Computed values

cubic Laves phase Al2Lu in Fd-3m by MACE-MPA-0 (machine-learned potential) → formation energy -0.5 eV/atom
cubic O2Ti in Fd-3m, pressurized to 1.5 GPa by HSE06 hybrid DFT → calculated band gap 4.7 eV [experiment: O2Ti (phase not stated) at ambient pressure: band gap = 3.1 eV (298 K)]
rhombohedral Ge3Si in R3m by DFT (PBEsol) → volume 22 Å³/atom
Se4SnZr, ultrathin sheet by DFT (PBEsol) → lowest optical phonon at the zone centre (negative if imaginary) 16.46 cm⁻¹
cubic BaTiO3 in Pm-3m by optB86b-vdW → volume 13 Å³/atom [experiment: volume = 13.14 Å³/atom (298 K, diffraction)]
orthorhombic Al3CuIrNi in Cmcm by DFT (PBEsol) → volume 13 Å³/atom
TaW3 in Pm-3n by DFT (PBEsol) → volume 16 Å³/atom
rhombohedral GdScTe2 in R-3m by SevenNet-0 (machine-learned potential) → formation energy -1.3 eV/atom